## (100)-oriented orthorhombic CuAlH4 surface [Cmmm, orthorhombic], film thickness 11.8 Å
WC results
electron work function: 4.25 eV

## (110)-oriented tetragonal Sr2SeS surface [P4/mmm, tetragonal], film thickness 15.5 Å
PBE+D3(BJ) results
ionization energy: 4.55 eV

## (010)-oriented monoclinic B2NAs surface [C2/m, monoclinic], film thickness 5.3 Å
r2SCAN results
remark: doubtful: it includes the strain energy of another functional's geometry
surface energy: 0.71 J m⁻²

## CsFe2As2 [I4/mmm], (101) surface, 7.2 Å film
MACE-MPA-0 (machine-learned potential) results
surface energy: 0.54 J m⁻²

## ilmenite-type LiNbO3 [R-3], Pb substituting for Li, 1 in 8
LDA results
cell spin magnetic moment: 0.994 Bohr magnetons
largest local magnetic moment (spin contribution): 0.312 Bohr magnetons

## orthorhombic Cs2SnI3Cl3 [Fmm2, orthorhombic]
PBE results
atomic volume: 42.5 Å³ per atom

## rhombohedral WSTe [R3m, rhombohedral], 2D form, number of layers: 4
PBE results
remark: doubtful
electron work function: 5.68 eV

## strontiofluorite (strontium fluoride)
r2SCAN+D4 results
atomic volume: 16.1 Å³ per atom
experiment: volume = 16.26 Å³/atom (diffraction)

## monoclinic SnGeSiN4 [Cm, monoclinic]
TPSS results
theoretical largest energy gap near the Fermi level: 1.059 eV
theoretical HOMO-LUMO gap: 1.059 eV

## HfZrGe2O8 [C2], neutral F interstitial, 24-atom cell
PBEsol results
remark: doubtful: it relaxed to a cell whose proportions differ from the given one's by over 8%
cell spin magnetic moment: 1 Bohr magnetons
largest local magnetic moment (spin contribution): 0.226 Bohr magnetons

## tetragonal NiPdMn2 [I4/mmm, tetragonal]
PET-OMat-S (machine-learned potential) results
remark: not the ground state
atomic volume: 13.7 Å³ per atom

## hexagonal WMo6C7 [P-6m2, hexagonal], vanadium on the molybdenum site (site 1 of 3), doped with 5.56% vanadium
r2SCAN results
unit-cell parameter a: 2.911 angstrom
cell length c: 19.72 angstrom
⟨dNN⟩ (dopant site, 6-fold coordination): 2.174 angstrom
change in average atomic volume: -0.505 %

## orthorhombic Zn3PbSn2As5P [I212121, orthorhombic]
PBE results
atomic volume: 26.2 Å³ per atom

## monoclinic Ta2Br5Cl3 [Cm, monoclinic]
PBE+D3(BJ) results
bulk modulus: 16 GPa

## (001)-oriented beta-diantimony tetroxide surface [C2/c, monoclinic], film thickness 3.9 Å
r2SCAN results
remark: doubtful: it includes the strain energy of another functional's geometry
surface energy: 1.06 J m⁻²

## (100)-oriented monoclinic Co3NiCu2 surface [C2/m, monoclinic], film thickness 8.3 Å
PBE results
density of states N(E) averaged over approximately EF ± 0.2 eV: 1.321 states/eV per atom
spin polarisation near the Fermi level: -73.31 %
largest local magnetic moment (spin contribution): 1.830 Bohr magnetons

## Pt5S2Se8 [C2/m], sheet, 2 layers
PBE+D3(BJ) results
theoretical energy gap: 0.30 eV

## (101)-oriented tetragonal Ni2TlS2 surface [I4/mmm, tetragonal], film thickness 7.1 Å
PBEsol results
mean nearest-neighbour distance: 2.292 angstrom
vertical distance between the film's topmost and bottommost nuclei: 6.205 angstrom
smallest interatomic separation: 2.084 angstrom

## rock-salt PbTe [Fm-3m], (001) surface, 16.4 Å film
LDA results
remark: doubtful: it includes the strain energy of another functional's geometry
surface energy: 0.30 J m⁻²

## monoclinic YSc2In2N5 [Cm, monoclinic]
PBEsol results
unit-cell parameter a: 10.82 angstrom
b-axis length: 3.279 angstrom
cell length c: 7.969 angstrom

## hexagonal TaTiB4 [P6/mmm, hexagonal], neutral vacant boron site (Va_B), supercell size: 24 atoms, reference: pure elements
r2SCAN results
remark: doubtful: it includes the strain energy of another functional's geometry
defect formation energy: 1.07 eV

## monoclinic CdSbS2Br [C2/m, monoclinic]
WC results
theoretical energy gap: 1.55 eV

## TiHfS4 [F222]
PET-OMAD-S (machine-learned potential) results
atomic volume: 20.7 Å³ per atom

## orthorhombic hafnium orthosilicate (HfSiO4) [Cmmm, orthorhombic], (010)-oriented surface, film thickness 9.8 Å
r2SCAN results
ionization energy: 7.04 eV

## monoclinic Sn3S2Se4 [Cm, monoclinic]
PBE+D3(BJ) results
average interlayer spacing: 5.950 angstrom

## monoclinic SnGeSi4O12 [C2, monoclinic]
MACE-MPA-0 (machine-learned potential) results
remark: doubtful: the cell and its end members may not have kept one structure
excess enthalpy over a mechanical mixture of C2 GeSi2O6 and C2 SnSi2O6: 1.592 meV/atom

## NiSi2 [P-3m1], (11-20) surface, 4.3 Å film
PBEsol results
surface energy: 1.27 J m⁻²

## monoclinic CdMnSe2 [Cm, monoclinic]
WC results
largest local magnetic moment (spin contribution): 4.546 Bohr magnetons

## (100)-oriented orthorhombic Ga3Al2Sb5 surface [Imm2, orthorhombic], film thickness 8.7 Å
PBEsol results
electron affinity: 4.10 eV

## monoclinic HfZrS4 [Pc, monoclinic]
r2SCAN results
remark: doubtful
effective mass of electrons: 0.86 m_e

## ThPd [Pnma], (001) surface, 5.8 Å film
r2SCAN+SOC results
density of states N(E) averaged over approximately EF ± 0.2 eV: 1.397 states/eV per atom

## tetragonal ZnCdHg2S4 [P-42m, tetragonal]
PBEsol0 results
remark: doubtful: it includes the strain energy of another functional's geometry
excess enthalpy over a mechanical mixture of P-43m CdHg3S4 and P-43m Zn3CdS4: 3.813 meV/atom